Simulation summary

Within DFT (PBEsol), stannite SnCoAg2S4 (remark: not the ground state) is found to have a density of states within about 0.2 eV of the Fermi energy of 0.460 states/eV per atom, a spin polarisation of the electronic states near the Fermi level of -58.68 % and a maximum site-projected spin moment of 1.951 Bohr magnetons. Within r2SCAN+D4+SOC, triclinic Lu3LaS4TeSe (P1, #1) is found to have a formation energy from the elements of -2.2 eV per atom. Within PET-OMat-S (machine-learned potential), orthorhombic ordered In0.5Al0.5P0.25Sb0.75 (Pmm2, #25) is found to have a volume of 30 Å³/atom. CaPdSb2O6 (R3) was studied in DFT (PBEsol), where its formation energy from the elements equals -1.3 eV per atom. monoclinic PdGeSe4 (P2/m, #10) was studied in hybrid DFT (HSE06) (remark: doubtful: it includes the strain energy of another functional's geometry), where its formation energy from the elements equals -0.3 eV per atom. Ag2CdSiSe2Te2 (C2) was studied in HLE16, where its hole effective mass (harmonic mean over directions) equals 1.260 m₀. NiRu (P4/mmm) (on the lattice of NiPt) was studied in TPSS, where its magnetic moment per atom equals 0.0 μB per atom. Au3VS3Se (R3m) was studied in DFT (r2SCAN), where its volume equals 25 Å³/atom. Within DFT (PBEsol), monoclinic Ge5Si (P2_1, #4) is found to have a unit cell dimension a of 5.888 Å, a lattice parameter b of 6.900 Å, a length of lattice vector c of 5.895 Å, a ρ_calc of 5.425 g cm⁻³, a mean nearest-neighbour distance of 2.452 Å and a lattice angle β of the conventional cell of 90.09 degrees. tetragonal AlAgMg2Se4 (I-42m, #121) (biaxial ε_∥ = +0.8%, (001) plane) was studied in hybrid DFT (HSE06), where its calculated energy band gap equals 2.8 eV. Within DFT (r2SCAN), tetragonal SnInCu (P4_2/mmc, #131) (remark: doubtful) is found to have an energy difference ΔE with respect to the F-43m phase of 0.25 meV atom⁻¹. Within SG4, hexagonal MgTi3N2 (P6_3/mmc, #194) is found to have a density of states within about 0.4 eV of the Fermi energy of 0.531 states/eV per atom. tetragonal IrBaGe (P4/nmm, #129) (biaxial ε_∥ = +1.5%, (001) plane) was studied in DFT (r2SCAN) (remark: doubtful: it relaxed to a cell whose proportions differ from the given one's by over 8%; without LO-TO splitting), where its highest-frequency Γ mode without LO–TO splitting equals 230 cm^-1. Within hybrid DFT (HSE06), InGa2B2P5 (R3m) (at 1.5 GPa) is found to have a volume of 17 Å³/atom. cubic PbRuTaLi (F-43m, #216) was studied in SCAN, where its electron effective mass m* equals 0.48 m₀. Within MS-PBEl, HfWTiN3 (P-3m1) is found to have a formation energy from the elements of -1.0 eV per atom. Within r2SCAN+rVV10, orthorhombic Au8CuCo (Cmmm, #65) (remark: not the ground state) is found to have a magnetic moment per atom of 0.2 μB per atom. Within Tersoff (force field), wurtzite ZnO (P63mc) (+6.75% shear strain between [0001] and [1-100]) is found to have an energy difference ΔE with respect to the unstrained lattice of 6.085 meV atom⁻¹ and a stress in shear of 1.917 GPa. Within hybrid DFT (HSE06), Nb4SiCN2 (Pmm2) is found to have a calculated energy band gap of 0.0 eV. Within GW (G0W0@HSE06), orthorhombic PtLi2S2 (Cmc2_1, #36) is found to have a calculated E_g (direct) of 3.105 eV. Within DFT (PBEsol), Al6PAs5 (P-4m2) is found to have a total (electronic + ionic) dielectric constant of 11. tetragonal Sc2CuLiS4 (I-42m, #121) was studied in hybrid DFT (HSE06), where its calculated energy band gap equals 2.9 eV. In experiments on InNaCs2Cl6 (Fm-3m), a = 10.536 Å (powder X-ray diffraction). double perovskite InNaCs2Cl6 was studied in DFT (r2SCAN), where its ρ_calc equals 3.462 g cm⁻³, its mean nearest-neighbour distance equals 2.794 Å, its unit cell dimension a equals 10.57 Å and its average nearest-neighbor distance at the 6-coordinate Na site equals 2.759 Å. Hf3WO8 (Immm) was studied in DFT (r2SCAN) (remark: doubtful), where its volume equals 12 Å³/atom. orthorhombic HgPdYGe2 (F222, #22) was studied in optPBE-vdW, where its volume equals 21 Å³/atom. Within DFT (PBEsol), tetragonal AlPtTa (I4mm, #107) is found to have a lowest zone-center optical phonon frequency (negative if imaginary) of 110.5 cm^-1, a basal-plane resistivity due to electron-phonon scattering at room temperature of 18.79 uOhm cm, a c-axis electron-phonon resistivity at room temperature of 15.22 uOhm cm, an electron-phonon coupling strength λ of 0.217 and a mean free path of electrons at room temperature of 16.62 nm. Heusler InPd2Mn (2.5 GPa) was studied in DFT (PBEsol), where its magnetic moment per atom equals 1.0 μB per atom. cubic Ir7Co (Fm-3m, #225) was studied in mBEEF, where its density of states within about 0.2 eV of the Fermi energy equals 0.799 states/eV per atom, its spin polarisation of the electronic states near the Fermi level equals 1.19 % and its maximum site-projected spin moment equals 2.206 Bohr magnetons. monoclinic Au2Ge2BiSb (Pm, #6) was studied in DFT (PBEsol), where its K_0 equals 73 GPa. tetragonal Al3Rh4Ti (P4/mmm, #123) was studied in HSEsol, where its volume equals 13 Å³/atom. trigonal TlPbCsCl6 (P312, #149) ((11-20) biaxial strain, ε_∥ = +2%, ε_⊥ = 0) was studied in HISS, where its calculated energy band gap equals 3.5 eV. ScZrCu6 (P4/mmm) was studied in PET-OMat-S (machine-learned potential) (remark: without LO-TO splitting), where its highest-frequency Γ mode without LO–TO splitting equals 232 cm^-1.